DFT results

Q: What does PET-OMAD-S (machine-learned potential) give for ZrS2 (Fm-3m)?
A: The lowest zone-centre optic mode frequency (negative when imaginary) is 153.6 cm⁻¹.

Task: estimate the PET-OMAD-S (machine-learned potential) result for GaAlAsSb (R3m) (under biaxial strain of +2.4% in the (0001) plane, other dimensions fixed).
Answer: lowest zone-centre optic mode frequency (negative when imaginary) 55.84 cm⁻¹

Task: estimate the PET-OMat-S+D3(BJ) (machine-learned potential) result for K5PH2 (P4/mmm).
Answer: lowest zone-centre optic mode frequency (negative when imaginary) 58.33 cm⁻¹

Task: estimate the SevenNet-l3i5 (machine-learned potential) result for CaPbHf2O6 (P4/mmm).
Answer: lowest zone-centre optic mode frequency (negative when imaginary) -135.6 cm⁻¹

Q: What does MACE-MPA-0 (machine-learned potential) give for PtNi4Si5 (P4/mmm)?
A: The lowest zone-centre optic mode frequency (negative when imaginary) is -58.10 cm⁻¹.

Task: estimate the DFT (LDA) result for rhombohedral perovskite LaAlO3 (under biaxial strain of +3% in the (11-20) plane, other dimensions fixed).
Answer: lowest zone-centre optic mode frequency (negative when imaginary) -58.75 cm⁻¹, mean clamped-ion dielectric constant 4.721 and isotropically averaged refractive index n(λ → ∞) 2.173
In experiments on unstrained LaAlO3 (R-3c), the refractive index is 2 (at 1240 nm, spectroscopic ellipsometry). In experiments on unstrained LaAlO3 (perovskite, R-3c), the electronic permittivity is 4.51 (single crystal, FTIR reflectivity with factorized TO-LO fit).

Q: What does SevenNet-l3i5 (machine-learned potential) give for SnSi3C4 (Amm2) (-1.6% uniaxial deformation along [100])?
A: The lowest zone-centre optic mode frequency (negative when imaginary) is 149.4 cm⁻¹.

Q: What does PET-OMAD-S (machine-learned potential) give for an atomically thin sheet of Sb2Se2Te (in-plane strain: +1.5%, biaxial)?
A: The lowest zone-centre optic mode frequency (negative when imaginary) is 45.43 cm⁻¹.

Q: What does DFT-PBEsol give for RbSn2AsBr2 (P-6m2)?
A: The lowest zone-centre optic mode frequency (negative when imaginary) is 43.38 cm⁻¹.

Task: estimate the rev-vdW-DF2 result for WOSe (P-6m2) (-4.5% uniaxial strain along [0001], other dimensions held).
Answer: lowest zone-centre optic mode frequency (negative when imaginary) 25.69 cm⁻¹

Q: What does MACE-MPA-0 (machine-learned potential) give for KInSn2O6 (P4/mmm)?
A: The lowest zone-centre optic mode frequency (negative when imaginary) is -146.8 cm⁻¹.

Q: What does PBEsol+D3 give for LaTeCl (P4/nmm)?
A: The lowest zone-centre optic mode frequency (negative when imaginary) is 62.18 cm⁻¹.

Task: estimate the DFT (r2SCAN) result for Pt3Hg (Pm-3m) (+0.8% isotropic strain within the (111) plane).
Answer: lowest zone-centre optic mode frequency (negative when imaginary) 91.90 cm⁻¹

Q: What does DFT-PBEsol give for cubic RuTe2?
A: The lowest zone-centre optic mode frequency (negative when imaginary) is 100.6 cm⁻¹.

Task: estimate the SevenNet-l3i5 (machine-learned potential) result for NbWC (P3m1).
Answer: lowest zone-centre optic mode frequency (negative when imaginary) 123.9 cm⁻¹

Task: estimate the vdW-DF2 result for RuCuAl (F-43m) (+3% isotropic strain within the (111) plane).
Answer: lowest zone-centre optic mode frequency (negative when imaginary) 172.3 cm⁻¹

Q: What does rigid-ion Morse (force field) give for Sn2GeSiO8 (R3m)?
A: The lowest zone-centre optic mode frequency (negative when imaginary) is -44.49 cm⁻¹.

Task: estimate the MACE-MPA-0 (machine-learned potential) result for NiRh2 (Immm).
Answer: lowest zone-centre optic mode frequency (negative when imaginary) 130.6 cm⁻¹

Task: estimate the PET-OMat-S (machine-learned potential) result for FeCoNi2 (Pmm2).
Answer: lowest zone-centre optic mode frequency (negative when imaginary) 150.9 cm⁻¹

Q: What does DFT-PBE give for AlIn2GaN4 (Cm)?
A: The lowest zone-centre optic mode frequency (negative when imaginary) is 92.16 cm⁻¹.

Q: What does DFT (r2SCAN) give for Sc2GaN3 (I4/mmm) (-3.6% uniaxial strain along [001])?
A: The lowest zone-centre optic mode frequency (negative when imaginary) is -96.13 cm⁻¹.

Q: What does DFT-PBE give for ZrPtGe (F-43m)?
A: The lowest zone-centre optic mode frequency (negative when imaginary) is 172.3 cm⁻¹.

Task: estimate the GFN1-xTB (tight binding) result for wurtzite GaAs (+1.5% isotropic strain within the (0001) plane).
Answer: lowest zone-centre optic mode frequency (negative when imaginary) 48.00 cm⁻¹

Q: What does PET-MAD-S 1.6 (machine-learned potential) give for Ga2AsCl (Pmn21) (under biaxial strain of +2% in the (001) plane, other dimensions fixed)?
A: The lowest zone-centre optic mode frequency (negative when imaginary) is 44.54 cm⁻¹.